Simulation summary

formula & symmetry & case & method & remark & result & expt. \\
\hline
IrIn6 & P4/mmm & -3% biaxial strain in the (001) plane & r²SCAN & doubtful & E$_{strained}$ − E$_{unstrained}$ 10.49 meV per atom & - \\
LiZn$_2$InO$_4$ & I-42m & - & LDA & doubtful: it includes the strain energy of another functional's geometry & formation energy from the elements -1.79 eV per atom & - \\
NbB4 & Immm & - & r²SCAN & - & electronic DOS in a window of about ±0.2 eV centered on the Fermi energy 0.292 states/eV per atom & - \\
Ca$_4$As$_2$ClI & R-3m & - & PBEsol+D3(BJ) & - & formation energy from the elements -1.69 eV per atom & - \\
CaFePtSi2 & I-4m2 & - & MS1 & - & volume per atom 16.0 Å3/atom & - \\
Ga3AlAs2Sb2 & P3m1 & -3% biaxial strain in the (11-20) plane, other dimensions held & PBEsol & - & min. optical phonon freq. at Γ (imag. as negative) 28.58 cm-1 & - \\
ZrRuRh$_2$B & P4/mmm & - & OFR2 & - & volume per atom 13.7 Å3/atom & - \\
ZrPd$_2$Au & I4/mmm & - & EAM (force field) & without LO-TO splitting & ω$_{max}$(Γ) 196 cm-1 & - \\
anatase (TiO$_2$) & - & - & PBEsol & - & volume per atom 11.3 Å3/atom & volume = 11.17 Å³/atom (diffraction) \\
Cs$_2$SrPb$_2$Se$_4$ & C2/m & - & PBEsol & - & min. optical phonon freq. at Γ (imag. as negative) 27.33 cm-1 & - \\
Zn$_2$GeO$_4$ & Cmmm & cell parameters taken from Zn$_2$SnO$_4$ & PBEsol & - & calculated E$_g$ (direct) 0.584 eV & unstrained Zn2GeO4 (R-3): band gap = 4.9 eV (300 K) \\
Sc$_2$HfZrN$_2$O$_4$ & C2 & - & PBEsol & - & polycrystalline transverse sound velocity 3.780 km s⁻¹; θ$_D$ from elastic constants 546.4 K & - \\
SnSi$_6$C & P3m1 & - & HSE06 & - & formation energy from the elements 0.45 eV per atom & - \\
Mg$_2$CdZnTe$_4$ & Pmm2 & shear strain of +3.38% between the [010] and [100] directions & PBEsol & - & E$_{strained}$ − E$_{unstrained}$ 0.981 meV per atom; shear stress 0.290 GPa & - \\
Sn$_2$TiO$_4$ & P4$_2$/mbc & - & RS-DDH & - & calculated band gap 2.09 eV & optical gap = 1.5 eV (roughly, the onset of the photovoltage, at an unstated temperature, by surface photovoltage spectroscopy, on a powder) \\
ZrSc2Fe3Pt6 & C2/m & - & PBEsol+SOC & - & net magnetic moment μ 0.62 μB/atom & - \\